{"formula": "Si2Ge3", "sg": "Imma", "xc": "GGA-PBEsol", "volume [Å³/atom]": 21.6}
{"formula": "Ba2Sr2SbBr5", "sg": "Immm, no. 71", "xc": "GGA-PBEsol", "remark": "doubtful: two programs disagree under PBEsol", "volume [Å³/atom]": 37.3}
{"formula": "Pt2CuZn", "sg": "Pmm2", "xc": "rMS-RPBEl", "volume [Å³/atom]": 13.8}
{"formula": "rhombohedral PbZrO3", "sg": "R3m", "experiment": "PbZrO3 (Pbam): volume 14.25 Å³/atom (300 K, diffraction)", "xc": "PET-OMat-S (machine-learned potential)", "volume [Å³/atom]": 15.0}
{"formula": "Co2HfGa", "sg": "P4/mmm, no. 123", "case": "+1.5% biaxial strain in the (001) plane", "xc": "MACE-MPA-0 (machine-learned potential)", "volume [Å³/atom]": 13.8}
{"formula": "TaRhSn", "sg": "F-43m", "xc": "r²SCAN", "volume [Å³/atom]": 19.4}
{"formula": "CuAu2SbSe4", "sg": "I-4, no. 82", "xc": "HSE06", "volume [Å³/atom]": 25.5}
{"formula": "MgCd4Te5", "sg": "I-4m2, no. 119", "xc": "GGA-PBEsol", "volume [Å³/atom]": 34.1}
{"formula": "carborundum", "sg": "I212121, no. 24", "case": "-1% biaxial strain in the (001) plane", "experiment": "unstrained SiC (R3m): volume 10.33 Å³/atom (diffraction)", "xc": "PET-OMAD-S (machine-learned potential)", "volume [Å³/atom]": 10.8}
{"formula": "TiSn3Se8", "sg": "P2/m, no. 10", "case": "+1.2% uniaxial strain along [100]", "xc": "r2SCAN+D3(BJ)", "volume [Å³/atom]": 25.4}
{"formula": "yttrium orthoniobate", "sg": "I41/amd, no. 141", "experiment": "YNbO4 (C2/c): volume 12.36 Å³/atom (diffraction)", "xc": "optB88-vdW", "volume [Å³/atom]": 14.8}
{"formula": "W4MoC5", "sg": "Amm2", "xc": "r2SCAN+SOC", "volume [Å³/atom]": 10.4}
{"formula": "Mg3Zn2O5", "sg": "C2/m, no. 12", "xc": "MACE-MPA-0 (machine-learned potential)", "volume [Å³/atom]": 9.9}
{"formula": "CaZnGe", "sg": "P63/mmc, no. 194", "xc": "LDA", "volume [Å³/atom]": 20.2}
{"formula": "VS", "sg": "Cm", "experiment": "VS (P63/mmc): volume 14.21 Å³/atom (diffraction)", "xc": "HSE12s", "remark": "doubtful: a missing or small moment may come from starting with too little spin, or none", "volume [Å³/atom]": 13.4}
{"formula": "LiTe", "sg": "P-1, no. 2", "xc": "rev-vdW-DF2", "volume [Å³/atom]": 27.3}
{"formula": "Ta3MoGeP3", "sg": "Amm2, no. 38", "xc": "PET-OMAD-S (machine-learned potential)", "volume [Å³/atom]": 15.5}
{"formula": "indium monoantimonide", "experiment": "volume 34.12 Å³/atom (diffraction)", "xc": "r²SCAN", "volume [Å³/atom]": 35.3}
{"formula": "WNiIrRh", "sg": "I-4m2", "xc": "r²SCAN", "volume [Å³/atom]": 13.5}
{"formula": "Cs3Au2Br", "sg": "P4/mmm, no. 123", "xc": "GGA-PBEsol", "volume [Å³/atom]": 36.9}
{"formula": "HfZrV2Ge2", "sg": "P4mm, no. 99", "xc": "HSE06", "volume [Å³/atom]": 16.5}
{"formula": "WIr3", "sg": "Pm-3m", "experiment": "WIr3 (P63/mmc): volume 14.35 Å³/atom (diffraction)", "xc": "OFR2", "volume [Å³/atom]": 14.4}
{"formula": "KRbNa2S2", "sg": "P4mm, no. 99", "xc": "LDA", "volume [Å³/atom]": 24.8}
{"formula": "Sc2SnTe", "sg": "C2/m, no. 12", "xc": "GGA-PBEsol", "remark": "doubtful: it relaxed to a cell whose proportions differ from the given one's by over 8%", "volume [Å³/atom]": 24.6}
{"formula": "nickel(II) stannate", "sg": "R-3, no. 148", "xc": "GGA-PBEsol", "volume [Å³/atom]": 11.0}
{"formula": "Hf2Ti4CN5", "sg": "P3m1, no. 156", "xc": "PET-MAD-S 1.6 (machine-learned potential)", "volume [Å³/atom]": 10.4}
{"formula": "GaBNP", "sg": "Pmc21", "case": "-3.6% uniaxial strain along [100]", "xc": "PET-MAD-S 1.6+D3(BJ) (machine-learned potential)", "volume [Å³/atom]": 11.4}
{"formula": "Cu2MnZrTe4", "sg": "Fmm2", "xc": "HSE06", "volume [Å³/atom]": 30.1}
{"formula": "Rb2SeCl4IBr", "sg": "I4mm, no. 107", "case": "+2.4% biaxial strain in the (110) plane", "xc": "PET-OMat-S (machine-learned potential)", "volume [Å³/atom]": 35.1}
{"formula": "Ti4Ni4In2BiSb", "sg": "I-4, no. 82", "xc": "r²SCAN", "volume [Å³/atom]": 17.5}
{"formula": "CaNaSCl", "sg": "R3m, no. 160", "xc": "r2SCAN+rVV10", "volume [Å³/atom]": 23.9}
{"formula": "Sr6HfO8", "sg": "Fm-3m, no. 225", "xc": "OFR2", "volume [Å³/atom]": 17.1}